{"compound": "BaBe3O4", "space_group": "P-62c", "method": "r2SCAN+rVV10", "calculated density [g/cm³]": 4.42, "ΔE vs. competing phases [meV atom⁻¹]": -6, "cohesive energy per atom [eV per atom]": 6.15}
{"compound": "Rh2GaGe2", "space_group": "P-3m1", "method": "r²SCAN", "ΔEf [eV per atom]": -0.44}
{"compound": "Pd2MnSn", "space_group": "Fm-3m", "method": "r²SCAN", "mean atomic volume [Å3/atom]": 16.3, "observed": "volume = 16.25 Å³/atom (diffraction)"}
{"compound": "BaSnS2", "space_group": "P21/m", "method": "vdW-DF-cx", "mean atomic volume [Å3/atom]": 28.4, "observed": "BaSnS2 (P21/c): volume = 28.57 Å³/atom (diffraction)"}
{"compound": "DyThAsS2", "space_group": "Pnma", "system": "no spin", "method": "r²SCAN", "ΔEf [eV per atom]": -2.00}
{"compound": "GaAs, doped with 10^16.6 cm⁻³ Mg and 10^17.2 cm⁻³ O, grown at 875 °C with anion share 0.5", "method": "VASP (PBEsol)", "log10 of the hole concentration in cm⁻³": 16.50, "log₁₀(compensating charge density/cm⁻³)": 16.3, "chemical potential excess over saturation [eV]": 0.815}
{"compound": "Tl(BF4)F2", "space_group": "P21", "method": "HSE06", "calculated band gap [eV]": 3.83}
{"compound": "CsTlSnCl6", "space_group": "F-43m", "method": "HSE06", "calculated Eg^dir [eV]": 3.82}
{"compound": "PrNiGe", "space_group": "Pnma", "method": "r²SCAN", "remark": "4f moments left out", "net magnetic moment μ [μ_B/atom]": 0.00}
{"compound": "Lu2Pd", "space_group": "I4/mmm", "system": "compare: structure", "method": "RPBE against the same structure", "relative energy ΔE_RPBE with respect to the trial's reported lower-energy structure [meV atom⁻¹]": 66}
{"compound": "WS2, doped with 10^20.46 cm⁻³ Nb, grown at 1100 °C with anion share 0.85", "method": "HSE06 defect energies with mass action", "remark": "an upper limit", "log₁₀(compensating charge density/cm⁻³)": 12}
{"compound": "Dy2NiCu2Ge5", "space_group": "P4mm", "method": "r²SCAN", "calculated density [g/cm³]": 8.41, "ΔE vs. competing phases [meV atom⁻¹]": 121, "N(EF) [per eV per atom]": 0.20}
{"compound": "Pd3Au/Pd(111) at −1% strain, 50 °C", "method": "VASP (RPBE)", "d-band centre position Ed [eV]": -1.56, "minimum exchange energy with the second layer [eV]": 0.39, "adsorption energy of CO [eV]": -1.55, "CO* coverage [ML]": 0.50}
{"compound": "BaRh4Ge3", "space_group": "P4/mmm", "method": "r²SCAN", "mean atomic volume [Å3/atom]": 18.9}
{"compound": "Ca3Pd4Si4", "space_group": "I4/mmm", "method": "r²SCAN", "mean atomic volume [Å3/atom]": 19.0}
{"compound": "CuIn5Se8", "space_group": "P-42m", "method": "HSE06", "calculated Eg^dir [eV]": 1.13, "observed": "CuIn5Se8 (P-42m): band gap = 1.32 eV (film)"}
{"compound": "Cs2ThI6", "space_group": "P-3m1", "method": "r2SCAN+rVV10", "ΔEf [eV per atom]": -1.63}
{"compound": "Na3InCl6", "space_group": "P-31c", "system": "H at an interstitial site", "method": "the study of a defect (r2SCAN+rVV10, against HSE06's band edges)", "defect formation energy E_f (EF at midgap, most favorable chemical potentials) [eV]": 1.39}
{"compound": "CaAlSiH", "space_group": "P3m1", "method": "r²SCAN", "calculated density [g/cm³]": 2.29, "ΔE vs. competing phases [meV atom⁻¹]": 5, "cohesive energy per atom [eV per atom]": 3.64}
{"compound": "zinc-blende ZnO(110) surface", "method": "r2SCAN+rVV10", "γ_surf [J/m²]": 1.35}
{"compound": "ZrGa2", "space_group": "I41/amd", "method": "r²SCAN", "mean atomic volume [Å3/atom]": 17.7, "observed": "ZrGa2 (Cmmm): volume = 17.69 Å³/atom (diffraction)"}
{"compound": "YPd2Sn", "space_group": "Fm-3m", "method": "r²SCAN", "calculated band gap [eV]": 0.00, "observed": "band gap = 0 eV (a metal, no gap)"}
{"compound": "KLa3Sb2", "space_group": "P4/nmm", "method": "PBE", "calculated band gap [eV]": 0.00}
{"compound": "WSi2O7(10-1) surface", "space_group": "P2", "method": "r2SCAN+rVV10", "γ_surf [J/m²]": 0.46}
{"compound": "10-micron 4H-GaN layer with 2E15/cm³ doping", "method": "PBEsol", "formation enthalpy from the binaries [meV atom⁻¹]": 3.4}
{"compound": "silver monoiodide", "space_group": "P63/mmc", "method": "r2SCAN+rVV10", "mean atomic volume [Å3/atom]": 28.2, "observed": "AgI (P6mm): volume = 34.45 Å³/atom (diffraction)"}
{"compound": "SrCoN", "space_group": "P42/mmc", "method": "r2SCAN+rVV10", "ΔEf [eV per atom]": -0.62}
{"compound": "Ac8(AsO3)7(AsO4)", "space_group": "Pm", "method": "r²SCAN", "calculated density [g/cm³]": 7.50, "ΔE vs. competing phases [meV atom⁻¹]": 25, "cohesive energy per atom [eV per atom]": 5.66}
{"compound": "TiGeAs(111) surface", "space_group": "P4/nmm", "method": "r²SCAN", "vacuum work function [eV]": 4.61}
{"compound": "Th3Pa", "space_group": "Pm-3m", "system": "(110) surface", "method": "PBE", "γ_surf [J/m²]": 1.37}
{"compound": "AsTe3", "space_group": "C2", "method": "r2SCAN+rVV10", "area-normalized exfoliation energy [meV Å⁻²]": 26.2, "exfoliation energy without dispersion correction [meV Å⁻²]": 11.0}
{"compound": "CaAu", "space_group": "Cmcm", "method": "PBE", "ΔEf [eV per atom]": -0.81}